Calculated properties

* NaNbOH3 (P-1): r²SCAN electronic density of states near the Fermi level (within about 0.4 eV) 0.135 states/eV per atom
* zirconium tungsten telluride (ZrWTe8) (P422), -2% biaxial strain in the (110) plane: GGA-PBEsol volume 28.0 Å³ per atom
* Ta-Pt-Al compound TaPtAl2 (Pmc21): GGA-PBEsol longest Ta–X distance (X = first-shell neighbor) 2.937 Å
* Pb2TeS (P4/mmm): DFT-LDA lowest optical-branch frequency at the BZ center (negative for an imaginary mode) -76.15 cm^-1
* CuAu-ordered GaAlN2, -1% biaxial strain in the (001) plane: GW (G₀W₀@PBE) calculated E_g (direct) 4.160 eV
* NbS2, sheet: GGA-PBE E_vac − E_F 6.07 eV
* GeSi2N4 (Pm), +2% biaxial strain in the (001) plane: GGA-PBE longest Si–X distance (X = first-shell neighbor) 1.800 Å, out-of-plane strain ε_⊥ for the (001) orientation -1.428 %
* Ta-Nb-Al compound TaNbAl6 (C2/m): GGA-PBEsol electronic density of states near the Fermi level (within about 0.2 eV) 0.136 states/eV per atom
* Al3NP2 (P3m1): HSE calculated energy gap 0.84 eV
* RuAl2 (I4/mmm): r2SCAN+rVV10 bulk elastic modulus 187 GPa
* Ge2BiSbTe5 (Cm), -0.75% biaxial strain in the (001) plane: r2SCAN+rVV10 calculated energy gap 0.21 eV
* Sc-In-Ga compound Sc3In2Ga3 (P-6m2), +2% uniaxial strain along [0001]: DFT-LDA volume 19.9 Å³ per atom
* B1 zinc oxide: r²SCAN calculated energy gap 1.51 eV [expt.: ZnO (wurtzite, P63mc): band gap = 3.4 eV (300 K)]
* zinc metastannate (R3c), +1% biaxial strain in the (0001) plane: GGA-PBE cell parameter a 5.404 Å, cell parameter along the c axis 14.10 Å, theoretical density 6.487 g/cm^3, ⟨d_NN⟩ 2.043 Å, shortest Sn nearest-neighbour distance 2.083 Å, longest Sn–X distance (X = first-shell neighbor) 2.142 Å [expt.: unstrained ZnSnO3 (R3c): a = 5.262, c = 14.003 Å (powder)]
* barium calcium zirconium oxide (BaCaZr2O6) (I-42m): MACE-MPA-0 (machine-learned potential) volume 14.5 Å³ per atom
* Mn-Pt-Ni compound Mn6PtNi5 (P2/m), -1.2% biaxial strain in the (010) plane: PET-OMat-S (machine-learned potential) volume 12.8 Å³ per atom